formula; space group; case; theory; remark; formation energy [eV per atom]; experiment
Pb3BaO4; Cmmm; -; r²SCAN+rVV10; doubtful: it includes the strain energy of another functional's geometry; -1.55; -
Zn2SiAs3; Cm; -; PBEsol; doubtful: it relaxed to a cell whose proportions differ from the given one's by over 8%; -0.10; -
GaHg2CsTe4; I222; -; HSE06; -; -0.55; -
Ni2Pt2CoMn; P2; -; PET-OMat-S (machine-learned potential); -; -0.12; -
NiPd2Fe8Mn; Pmm2; -; PET-OMat-S (machine-learned potential); -; 0.05; -
CaSnS2; P4/nmm; started as P21/m; PBEsol; -; -1.31; -
PdNiSrSi; R3m; -; PBEsol; -; -0.59; -
Au2BeF4; I-42m; -; SCAN; -; -1.64; -
Sn2CrTi5O; Cm; -; r2SCAN; -; -0.79; -
Cd2Sn3SeTe4; R3m; -; PBEsol; -; -0.32; -
CsZn4P2As; P4/mmm; -; AM05; doubtful: it includes the strain energy of another functional's geometry; -0.27; -
BiTe; Fm-3m; -; RPA@r²SCAN; -; -0.02; BiTe (P-3m1): formation enthalpy -34 kJ/mol (298 K, EMF of concentration cells)
Mo12As3P; Fm-3; -; r2SCAN; -; -0.05; -
Heusler FeCo2Ge; Fm-3m; -; r2SCAN; -; -0.24; formation enthalpy -46.39 kJ/mol, or -0.1202 eV/atom (powder, 298 K, high-temperature direct synthesis calorimetry)
CuCoRuTi3; I4/mmm; I4/mmm order with 80% unlike pairs; MACE-MPA-0 (machine-learned potential); -; -0.39; -
Al3CoTi4; Cm; -; LDA; doubtful: it includes the strain energy of another functional's geometry; -0.26; -
AlAgMg2S4; Ama2; -; PET-MAD-S 1.6 (machine-learned potential); -; -1.28; -
BiYK2S4; P2/m; -; PET-OMAD-S (machine-learned potential); -; -1.39; -
ZnZr4Hf; P4/mmm; -; LDA; -; -0.08; -
Rh5NiCu4; P3m1; -; r2SCAN; -; 0.09; -
CoAlNO; Pmc21; -; LDA; "not the ground state; doubtful: it includes the strain energy of another functional's geometry"; -1.35; -
AgTa5; C2/m; -; HSE06; -; 0.14; -
Ga2Cu6Ca; P4/mmm; -; BLYP; doubtful: it includes the strain energy of another functional's geometry; -0.12; -
InAsS4; I-4; -; SCAN+rVV10; -; -0.36; -
Al2CoPt2MnTi2; C2; -; r2SCAN; "not the ground state; doubtful"; -0.80; -
PbCa2; Pnma; -; r2SCAN; -; -0.72; formation enthalpy -51.5 kcal/mol (298 K)
Ga4N2PAs; Cm; -; LDA; doubtful: it includes the strain energy of another functional's geometry; -0.21; -
Mg3HgTeSe3; Imm2; -; mBEEF; -; -1.02; -
MnFeGeO4; Imma; -; PBE+U; -; -1.95; -
Mg2KF5; Immm; -; PBEsol+D3; doubtful: it includes the strain energy of another functional's geometry; -3.49; -
BiGaZn2O6; R3; -; MACE-MPA-0 (machine-learned potential); -; -1.43; -
Sn3HfS6Se2; P3m1; -; optB88-vdW; doubtful: it includes the strain energy of another functional's geometry; -0.81; -